1. tin cadmium oxide SnCdO2 [No. 99]: r2SCAN calculated direct gap E_g,dir 1.452 eV
2. LiNbO2 [P63/mmc], +1% biaxial strain in the (0001) plane: PBE calculated direct gap E_g,dir 1.570 eV
3. ZrHfO3Te, sheet, ε_xx = +2%, other strain components zero, x ∥ shortest lattice vector: PBEsol (remark: doubtful) calculated direct gap E_g,dir 1.257 eV
4. CdCaS2O8 [No. 38], +2.4% strain along the [100] axis, no transverse cell relaxation: HSE06@PBE calculated direct gap E_g,dir 5.847 eV
5. WTeSe, sheet, on the lattice of WTeS: PBE calculated direct gap E_g,dir 1.308 eV
6. B6Sb [No. 166]: PBE0@PBE calculated direct gap E_g,dir 3.836 eV
7. TiCl4 [P2/c]: PBE0 calculated direct gap E_g,dir 4.529 eV
8. ordered InP0.8As0.2 [No. 82]: HSE06@PBE calculated direct gap E_g,dir 0.877 eV
9. Hf3GeO8 [No. 25], under 3 GPa: HSE06@PBE calculated direct gap E_g,dir 3.736 eV
10. ScCuF2Cl2 [No. 99]: PBE+D2 (remark: doubtful: the gap is so narrow that the bands may be crossed or inverted) calculated direct gap E_g,dir 0.476 eV
11. rutile NiF2 [P42/mnm]: HSE06 calculated direct gap E_g,dir 5.976 eV, largest atomic spin magnetic moment 1.780 μ_B [experimental value: band gap 9.0 eV, ordered moment 2 μB (tetragonal, for Ni, 23 K)]
12. CuPt-ordered InGaAs2 [R3m], +3.6% biaxial strain in the (0001) plane: PBE0 (remark: doubtful: the run may have ended in a false, metastable or unconverged electronic or spin state) calculated direct gap E_g,dir 1.014 eV [experimental value: Ga0.5In0.5As (alloy, F-43m): band gap 0.72 eV (polycrystal, 300 K, direct, n = 5e16 to 2.5e18 cm-3, photoconductivity)]
13. Al3PAsSb [No. 156], under 6 GPa: GW (G0W0@PBE) calculated direct gap E_g,dir 1.405 eV
14. calcium tin oxide CaSnO3 [No. 38]: r2SCAN calculated direct gap E_g,dir 3.182 eV
15. cubic perovskite AlLaO3, (001) plane strained biaxially by -2.25%: PBE+D3 calculated direct gap E_g,dir 3.336 eV [experimental value: unstrained AlLaO3 (perovskite, R-3c): band gap 5.6 eV]
16. lutetium cadmium selenide Lu2CdSe4 [No. 227], (110) plane strained biaxially by +1.5%: HSE06@PBE calculated direct gap E_g,dir 1.384 eV
17. α-Si3N4 [No. 159], under uniaxial strain of -1.6% in the [11-20] direction: GLLB-SC calculated direct gap E_g,dir 7.500 eV [experimental value: unstrained Si3N4 (P31c): optical gap 5.6 eV (powder, diffuse reflectance edge)]
18. TiMgGeO5 [No. 38], (100) plane strained biaxially by +3%: GLLB-SC calculated direct gap E_g,dir 4.493 eV
19. PbSrPt2O6 [P-6m2]: HSE06@PBE calculated direct gap E_g,dir 2.791 eV
20. cubic ZrPbO3 [No. 221]: PBE calculated direct gap E_g,dir 2.436 eV
21. GaAl2As3 [P3m1], -2% biaxial strain in the (11-20) plane: r2SCAN calculated direct gap E_g,dir 1.491 eV
22. ordered Mg0.5Zn0.25Cd0.25O [No. 115], under uniaxial strain of +1% in the [110] direction: PBEsol calculated direct gap E_g,dir 1.297 eV
23. InCdS2Cl [No. 10]: WC calculated direct gap E_g,dir 0.826 eV
24. ordered Hf0.5Ti0.5O2 [No. 166]: rVV10 calculated direct gap E_g,dir 1.856 eV
25. gallium telluride Ga2Te5 [No. 87]: r²SCAN+D3(BJ) calculated direct gap E_g,dir 1.031 eV [experimental value: Ga2Te5 (I4/m): smallest direct gap 1.36 eV (film, optical absorption corrected for scattering)]
26. ZrRuN2 [R-3m], +3.6% shear strain between [0001] and [1-100]: GW (G0W0@PBE) calculated direct gap E_g,dir 1.155 eV
27. Al4NPAs2 [I-4]: HSE06 calculated direct gap E_g,dir 1.665 eV
28. lead strontium hafnium oxide PbSrHf2O6 [No. 123], under 12 GPa: LDA calculated direct gap E_g,dir 3.439 eV
29. cubic perovskite TiBaO3: GW (G0W0@PBE) calculated direct gap E_g,dir 3.082 eV [experimental value: band gap 3.41 eV (thermal gap from high-temperature equilibrium conductivity (above 600 C), conductivity minimum vs PO2)]
30. tantalum vanadium oxide Ta3VO10 [No. 6]: PBE calculated direct gap E_g,dir 1.586 eV
31. Ga2Al2SbAs3 [Cm], +1.5% biaxial strain in the (010) plane: HSE06@PBE calculated direct gap E_g,dir 0.909 eV
32. Mg3PAs [Pmm2], +1% biaxial strain in the (001) plane: HSE06@PBE calculated direct gap E_g,dir 1.943 eV